Calculated properties

With DFT (PBEsol), we obtain for GeMgN<sub>2</sub> in R3m (-1.2% biaxial strain in the (0001) plane) a calculated band gap of 0.36 eV. In experiments on GeMgN2 (Pna21), the band gap is 4.28 eV (film, optical transmittance).
With DFT (PBE), we obtain for A15 Ta3Si in Pm-3n a calculated band gap of 0.00 eV. Measurements on Ta3Si (Pm-3n) find a band gap of 0 eV (A15, a metal, no gap).